| formula | symmetry | case | theory | remark | result | experiment |
|---|---|---|---|---|---|---|
| CuPtIrZr | #47 | - | anisotropic Eliashberg theory in PBEsol | - | T_c (aniso. Eliashberg) 0.0 K | - |
| PdBa8Te5O24 | #12 | - | r²SCAN | - | density 6.39 g/cc; energy relative to competing phases 36 meV per atom; cohesive energy of the solid 4.70 eV/atom; N(E_F) 0.01 per eV per atom | - |
| FeKO2 | #63 | - | r2SCAN+U | - | atomic volume 15 Å³ per atom | FeKO2 (Pbca): volume 15.55 Å³/atom (diffraction) |
| Fe3Ca2NaO9 | #165 | - | r²SCAN | the magnetic order is undecided | maximum atomic magnetic moment μ_max 2.97 μB; spontaneous magnetization 0.83 T; absolute value of the spin polarization at E_F 62 % | - |
| Mg2P3O6F7 | #155 | - | GGA-PBE | - | net magnetization 0.0 μB/atom | - |
| K2(SO3F)(HSO4)·2H2O | #7 | - | r2SCAN+rVV10 | - | net magnetization 0.0 μB/atom | - |
| CoSr2SbO6 | #2 | - | r2SCAN+rVV10 | - | maximum atomic magnetic moment μ_max 2.90 μB; spontaneous magnetization 0.00 T | - |
| GaCu4Zr2 | #166 | - | r²SCAN | - | formation energy per atom -0.2 eV/atom | - |
| SnZnBa | #194 | - | r2SCAN+rVV10 | - | theoretical electronic band gap 0.0 eV | - |
| Nb2InCTe2 | #164 | - | r²SCAN | - | bulk modulus B_0 57 GPa | - |
| CaCoGe | P4/nmm | double counting: fixed, kelvin: 600 | PBEsol+DMFT at 600 K with a fixed double counting, paramagnetic | - | theoretical paramagnetic-phase band gap from dynamical mean-field theory 0.0 eV; m*/m_band (DMFT) 1.5; electronic specific heat coefficient γ per formula unit from dynamical mean-field theory 15.7 mJ/(mol K²); largest PM-state long-lived site magnetic moment along one axis calculated with DMFT 0.4 μB; largest single-axis instantaneous local moment from dynamical mean-field theory 1.43 μB | - |
| CrB-type ScSi | #63 | no spin | GGA-PBE | - | bulk modulus B_0 102 GPa | - |